* Pt6NiFe in I4/mmm: SevenNet-0 (machine-learned potential) bulk modulus B 156 GPa
* NbHf3O8 in Cmmm, +1.5% axial strain in the [010] direction: r²SCAN atomic volume 10.8 A^3/atom
* Cs4Ag2PBi in Amm2: DD-RSH-CAM computed E_gap 1.67 eV
* InB3N3P in Amm2, at 6 gigapascals: GFN1-xTB (tight binding) atomic volume 13.3 A^3/atom
* Hf2Zr7C6 in P1: HSE (remark: doubtful: it includes the strain energy of another functional's geometry) formation energy per atom -0.88 eV/atom
* CBr3F3Ge in C2/m, in the CCl3F3Ge lattice: HSEsol computed E_gap 4.65 eV
* NbZn4 in R-3m, on the lattice of NbAu4: HSE computed E_gap 0.00 eV
* C14H12O8S4 in P-1, +2.4% uniaxial strain along [100]: r2SCAN+D3(BJ) atomic volume 11.1 A^3/atom; vs observed: unstrained C14H12O8S4 (P-1): volume 11.43 Å³/atom (100 K, diffraction)